DFT results

LDA gives SnSi4C5 (Imm2) (-0.5% biaxial strain in the (001) plane) a computed E_gap of 0.8 eV.

PBE gives Co1 Rh1 (Pm-3m) a V/N of 13 Å^3/atom.

rigid-ion Morse (force field) predicts that Mg2Zn3O5 (R-3m) (+2% uniaxial strain along [11-20]) has a V/N of 9 Å^3/atom.

PBEsol gives In1 O3 Sc1 (R3c) an electron effective mass m* of 0.39 mₑ.

PET-OMAD-S (machine-learned potential) predicts that α-Hf (-0.75% biaxial strain parallel to (10-10)) (remark: without LO-TO splitting) has a maximum zone-center phonon frequency (no LO-TO splitting) of 120 1/cm.

PET-OMat-S (machine-learned potential) predicts that Li2SbNbO6 (R-3) has an elastic modulus C44 of 98.56 GPa, a ν_H of 0.231, a longitudinal sound speed in the polycrystalline material of 7.290 km s⁻¹, a S-wave velocity of the polycrystalline material of 4.313 km s⁻¹ and a Debye temperature from elastic constants of 641.5 K.

PBEsol predicts that B2 Fe2 Mn1 Pd1 (Cmm2) (+3% biaxial strain parallel to (100)) has a longest center-to-vertex distance in the Fe coordination polyhedron of 2.879 Å and a lattice strain Δd/d_0 of the (100) planes of -2.765 %.

PBEsol predicts that Ce1 O1 P1 Ru1 (P4/nmm) (at a pressure of 20 GPa) has a unit-cell parameter a of 3.885 Å, a lattice constant c of 7.330 Å, a mass per unit volume of 8.650 g/cm³, a mean NN distance of 2.268 Å, a shortest center-to-vertex distance in the P coordination polyhedron of 2.278 Å and a longest center-to-vertex distance in the P coordination polyhedron of 2.278 Å. When Ce1 O1 P1 Ru1 (tetragonal ZrCuSiAs type, P4/nmm) at ambient pressure is measured, a = 4.027 Å (powder XRD).

PBE+D3(BJ) predicts that Br2 Nb1 P2 Sc1 (Pm) has an enthalpy of formation of -0.9 eV per atom.

r2SCAN predicts that delta-WN (P-6m2) has a mass per unit volume of 16.03 g/cm³, a mean NN distance of 2.196 Å, a unit-cell parameter a of 2.857 Å, a lattice constant c of 2.900 Å and a shortest W nearest-neighbor distance of 2.196 Å. When it is measured, the density is 15940 kg/m³ (hexagonal) and a = 2.893, c = 2.826 Å (delta, hexagonal).

PET-MAD-S 1.6+D3(BJ) (machine-learned potential) gives Ba2ZnSb2 (Ibam) a V/N of 35 Å^3/atom. Measurements on it find a volume of 35.37 Å³/atom (200 K, diffraction).

LDA predicts that NiAs-type CrAs has a net magnetization of 1.1 μB per atom. Experiment gives CrAs (zincblende, F-43m) a saturation moment per atom of 1.5 μB (film, 300 K, epitaxial on GaAs(001), field in plane, SQUID magnetometry).